Simulation summary

hexagonal CaCuSb (P6$_3$/mmc) by PBEsol+D3 → cell volume per atom 21.8 Å³/atom; vs experimental value: volume = 23.29 Å³/atom (diffraction)
BaMg2As2O8 (R-3), at 3 GPa by PBEsol → cell volume per atom 12.3 Å³/atom
Nb2NiAl3 (P63/mmc) by HSE06 → cell volume per atom 14.7 Å³/atom
rhombohedral AsAt$_3$ (R$\bar{3}$) by r²SCAN+D3(BJ) → m$_h$* (harmonic average over directions) 0.831 m₀
monoclinic Bi$_2$La$_2$PSbY$_2$ (P2/m), +1.2% equibiaxial strain in (100) by HSE06 → cell volume per atom 31.6 Å³/atom
monoclinic Se$_3$TeZn$_4$ (Cm) by r²SCAN → enthalpy of formation -0.75 eV/atom
In2GaAl2N5 (R3m) by r²SCAN → calculated direct band gap 1.087 eV
rhombohedral Cd$_5$SSe$_3$Te (R3m), -2.4% strain applied along the [11$\bar{2}$0] axis by Stillinger-Weber (force field) → E(ε) − E(0) 3.869 meV/atom, uniaxial stress σ (positive in tension) -1.843 GPa
hexagonal AgCuS (P6$_3$/mmc), constrained to the NaCuS lattice by HSE03 (remark: without LO-TO splitting) → highest optical phonon frequency at Γ 215 cm-1
trigonal HfPt$_2$Se$_4$Te$_2$ (P$\bar{3}$m1), constrained to the TiPt$_2$Se$_4$Te$_2$ lattice by rVV10 → lowest q = 0 optical phonon frequency ν$_{opt}$ (minus sign if imaginary) 27.09 cm-1
rhombohedral AsIMgZn (R$\bar{3}$m) by r²SCAN+D3(BJ) → lowest q = 0 optical phonon frequency ν$_{opt}$ (minus sign if imaginary) 31.26 cm-1
NaLi3B2F10 (C2/m) by r²SCAN+D3(BJ) (remark: doubtful: it includes the strain energy of another functional's geometry) → enthalpy of formation -3.14 eV/atom